- 3R-ScCuO2: r²SCAN volume per atom 13 Å3/atom; vs expt.: volume 12.75 Å³/atom (diffraction)
- HfCu2Ba2Se5 in C2/m, (1 1 1) surface: r²SCAN surface energy per unit area 0.4 J m-2